Calculated properties

PET-OMAD-S (machine-learned potential) predicts that Hf₂TiNbN₄ (hafnium titanium niobium nitride) (space group Pmn2₁) (-2% equibiaxial strain in (001)) has an atomic volume of 10.4 Å³/atom.

GGA-PBE predicts that ZrPt₂NiGe₄ (zirconium platinum nickel germanide) (space group Pm) (+1% [010] uniaxial strain) has an atomic volume of 17.3 Å³/atom.

HSE06@PBE predicts that HfZrSi₂O₈ (space group I4̄m2) (-1.5% equibiaxial strain in (001)) has a calculated Eg of 7.08 eV.

LDA predicts that a sheet of Bi2Sb2Te3Se3 (-1.6% biaxial strain in its plane) has an electron affinity (EA) of 4.76 eV.

r²SCAN predicts that Ga₂AlN₃ (gallium aluminum nitride) (space group P6₃mc) (sheared by +3.38% between the [0001] and [112̄0] axes) has an average electron effective mass of 0.22 m₀.

GGA-PBE gives ZrMoO₅ (zirconium molybdenum oxide) (space group Pm) (+1% (010) biaxial strain, out-of-plane dimension fixed) a reciprocal of the direction-averaged inverse hole effective mass of 2.005 m₀, a strain energy of 2.083 meV atom⁻¹ and an average in-plane stress (tensile positive) of 2.689 GPa.

GGA-PBE gives Ge2N2O (space group Cmc21) a formation energy per atom of -0.50 eV per atom.

PET-OMat-S (machine-learned potential) gives Ga₃AlAs₄ (gallium aluminum arsenide) (space group P1) (Cm ordering, 42% unlike pairs) a relative energy vs. Pm ordering of -0.021 meV atom⁻¹.

r²SCAN gives a sheet of GeBi2Te4 (+1% biaxial strain in its plane) (remark: doubtful) an E_vac − E_VBM of 5.43 eV.

MACE-MPA-0 (machine-learned potential) predicts that ScAlO₃ (scandium aluminum oxide) (space group Cm) has an atomic volume of 11.0 Å³/atom. Experimentally, ScAlO3 (Pnma) has a volume of 9.30 Å³/atom (293 K, diffraction).

GGA-PBE gives the Co-Au compound Co₂Au (space group I4/mmm) a frequency of the lowest Γ-point optical mode (negative values denote imaginary frequencies) of 99.84 cm-1.

r²SCAN predicts that RbLaVO₄ (rubidium lanthanum vanadium oxide) (space group P4/nmm) has a total magnetic moment per atom of 0.00 μB/atom.

rSCAN gives GeZnSSe (space group Pmm2) a density of states N(E) averaged over approximately EF ± 0.2 eV of 0.054 states/eV per atom.

PW91 predicts that a two-dimensional (2D) nanosheet of SnBiSbTe₄ (remark: doubtful: it includes the strain energy of another functional's geometry) has a formation energy per atom of -0.20 eV per atom.

rSCAN predicts that a sheet of CuBr (on the lattice of CuI) has an electron affinity (EA) of 3.44 eV.

GGA-PBEsol gives In3GaP2As2 (space group Cm) a distance from phosphorus to the closest atom in its first coordination shell of 2.377 Å and a maximum first-shell bond length around phosphorus of 2.562 Å.